{"compound": "AgY6Ca", "space_group": "P-6m2", "method": "RPBE", "volume per atom [Å^3/atom]": 32}
{"compound": "Cu2AuAgLa4Se8", "space_group": "P2", "system": "+3% uniaxial strain along [010]", "method": "PET-OMat-S (machine-learned potential)", "volume per atom [Å^3/atom]": 25}
{"compound": "Rb2SrSnIBr5", "space_group": "Pmmm", "system": "at 2 GPa", "method": "DFT-LDA", "volume per atom [Å^3/atom]": 36}
{"compound": "PbGeSi14", "space_group": "P-42m", "method": "GGA-PBE", "volume per atom [Å^3/atom]": 22}
{"compound": "thortveitite-type Mg2As2O7", "space_group": "C2/m", "system": "-3% biaxial strain in the (010) plane", "method": "GGA-PBEsol", "volume per atom [Å^3/atom]": 12, "experiment": "unstrained Mg2As2O7 (C2/m): volume = 11.77 Å³/atom (diffraction)"}
{"compound": "Pt3LiB", "space_group": "P6/mmm", "method": "r2SCAN meta-GGA", "volume per atom [Å^3/atom]": 14, "experiment": "Pt3LiB (P-62m): volume = 13.63 Å³/atom (diffraction)"}
{"compound": "TiZrSn2O6", "space_group": "Pmm2", "method": "GGA-PBEsol", "volume per atom [Å^3/atom]": 14}
{"compound": "L12-ordered PdFe3", "method": "GGA-PBEsol", "volume per atom [Å^3/atom]": 12, "experiment": "volume = 13.91 Å³/atom (diffraction)"}
{"compound": "AlFe2Mn", "space_group": "I4/mmm", "system": "+1.5% biaxial strain in the (100) plane", "method": "r2SCAN meta-GGA", "remark": "doubtful", "volume per atom [Å^3/atom]": 12}
{"compound": "NdOCl", "space_group": "Cmme", "system": "-2% uniaxial strain along [100]", "method": "GGA-PBE", "volume per atom [Å^3/atom]": 19, "experiment": "unstrained NdOCl (P4/nmm): volume = 18.25 Å³/atom (diffraction)"}
{"compound": "ZnCdO2", "space_group": "Pmc2_1", "method": "GGA-PBE", "volume per atom [Å^3/atom]": 15}
{"compound": "rock-salt CsCl", "space_group": "Fm-3m", "system": "+2% uniaxial strain along [110]", "method": "revPBE+D3", "volume per atom [Å^3/atom]": 46, "experiment": "unstrained CsCl (Fm-3m): volume = 43.24 Å³/atom (diffraction)"}
{"compound": "wurtzite GaN", "space_group": "P63mc", "method": "r2SCAN+D4", "volume per atom [Å^3/atom]": 11, "experiment": "volume = 11.52 Å³/atom (diffraction)"}
{"compound": "Cd2AsBr", "space_group": "P3m1", "system": "+1% biaxial strain in the (0001) plane", "method": "GGA-PBE", "volume per atom [Å^3/atom]": 33}
{"compound": "L10 FePt", "space_group": "P4/mmm", "method": "GGA-PBEsol", "volume per atom [Å^3/atom]": 13, "experiment": "volume = 13.80 Å³/atom (diffraction)"}
{"compound": "PbCdS2", "space_group": "Cm", "system": "at 0.5 GPa", "method": "r2SCAN+rVV10", "volume per atom [Å^3/atom]": 23}
{"compound": "LiBe2Ge2", "space_group": "P4/nmm", "method": "DFT-LDA", "volume per atom [Å^3/atom]": 14}
{"compound": "Sn3Cu2Au", "space_group": "Cm", "system": "-1.5% biaxial strain in the (001) plane", "method": "r2SCAN+D3(BJ)", "volume per atom [Å^3/atom]": 19}
{"compound": "PdLu4Ge8", "space_group": "Pmm2", "system": "at 5 GPa", "method": "SevenNet-l3i5 (machine-learned potential)", "volume per atom [Å^3/atom]": 19}
{"compound": "Al4CuNi2Co", "space_group": "Pmmm", "system": "-1.5% uniaxial strain along [001]", "method": "PET-OMat-S (machine-learned potential)", "volume per atom [Å^3/atom]": 12}
{"compound": "In4As3P", "space_group": "P-43m", "system": "+2.25% uniaxial strain along [001]", "method": "GFN1-xTB (tight binding)", "volume per atom [Å^3/atom]": 28}
{"compound": "CrSi2", "space_group": "P6_422", "system": "-2.25% biaxial strain in the (0001) plane", "method": "r2SCAN meta-GGA", "volume per atom [Å^3/atom]": 11, "experiment": "unstrained CrSi2 (P6422): volume = 12.02 Å³/atom (diffraction)"}
{"compound": "Co6MoTa", "space_group": "P-6m2", "system": "-0.75% biaxial strain in the (0001) plane", "method": "GGA-PBEsol", "volume per atom [Å^3/atom]": 11}
{"compound": "Ga4P3N", "space_group": "Amm2", "method": "GFN1-xTB (tight binding)", "volume per atom [Å^3/atom]": 20}